| compound | symmetry | case | method | remark | cell volume per atom [Å^3/atom] | observed |
|---|---|---|---|---|---|---|
| ordered IrAsTe<sub>0.5</sub>Se<sub>0.5</sub> | P2<sub>1</sub> | - | rev-vdW-DF2 | - | 19.3 | - |
| D019 Fe3Sn | P63/mmc | -2.4% biaxial strain in the (0001) plane | SCAN+rVV10 | - | 13.4 | unstrained Fe3Sn (P63/mmc): volume = 13.98 Å³/atom (diffraction) |
| Sc<sub>3</sub>Co<sub>6</sub>CdIn<sub>2</sub> | C2/m | - | BEEF-vdW | - | 15.1 | - |
| VCr<sub>3</sub>B<sub>2</sub> | Fmm2 | uniaxially strained by +0.8% along [001] | vdW-DF3-opt2 | - | 9.6 | - |
| SrOs<sub>2</sub>O<sub>6</sub> | P-31m | - | HSE06 hybrid DFT | - | 13.9 | - |
| Sr<sub>3</sub>As<sub>2</sub> (strontium arsenide) | P-3m1 | - | WC | - | 32.2 | - |
| In2AlNAs2 | I-4m2 | - | DFT (PBEsol) | - | 21.6 | - |
| Cu<sub>2</sub>FeI<sub>4</sub> | I-42m | - | r2SCAN+rVV10 | - | 30.4 | - |
| Nb<sub>11</sub>Os | Immm | at a pressure of 6 GPa | HISS | - | 16.9 | - |
| orthorhombic silicon disulfide | - | uniaxially strained by -0.75% along [010] | r2SCAN+D3(BJ) | - | 24.1 | unstrained SiS2 (Ibam): volume = 24.96 Å³/atom (diffraction) |
| Ta<sub>2</sub>W<sub>2</sub>Nb | I4mm | - | optB86b-vdW | - | 17.0 | - |
| BePbSb<sub>2</sub> | I-42d | ε<sub>biax</sub> = -1% in the (100) plane | HSE06 hybrid DFT | - | 28.6 | - |
| Rb<sub>3</sub>BAs<sub>2</sub> | C2/c | at a pressure of 3 GPa | r2SCAN+rVV10 | - | 29.9 | Rb3BAs2 (C2/c) at ambient pressure: volume = 34.62 Å³/atom (diffraction) |
| Ca2SbF | Pmmn | - | DFT (PBEsol) | - | 24.7 | - |
| CaO | F-43m | - | AFQMC | - | 17.9 | CaO (Fm-3m): volume = 13.92 Å³/atom (300 K, diffraction) |
| KScSe2 | P-3m1 | - | DFT (PBEsol) | - | 25.6 | - |
| NaSnIrH<sub>6</sub> | P3m1 | - | WC | - | 10.7 | - |
| GaBr | Cmcm | - | PET-MAD-S 1.6+D3(BJ) (machine-learned potential) | doubtful: it relaxed to a cell whose proportions differ from the given one's by over 8% | 29.0 | - |
| LiAgCdSiSe<sub>3</sub>Te | P1 | - | optB88-vdW | - | 26.9 | - |
| MgLa<sub>2</sub>HfO<sub>6</sub> | R3 | - | r2SCAN meta-GGA | doubtful | 13.1 | - |
| Mo3As2P | P-62c | - | r2SCAN+rVV10 | - | 15.5 | - |
| Ti<sub>2</sub>Pt | I4/mmm | - | r2SCAN meta-GGA | - | 15.9 | - |
| Gd<sub>6</sub>Ga<sub>2</sub>CO | Fm-3m | - | DFT (PBEsol) | - | 21.7 | - |
| NbRh<sub>2</sub>Sn | I4/mmm | - | r2SCAN meta-GGA | - | 16.1 | - |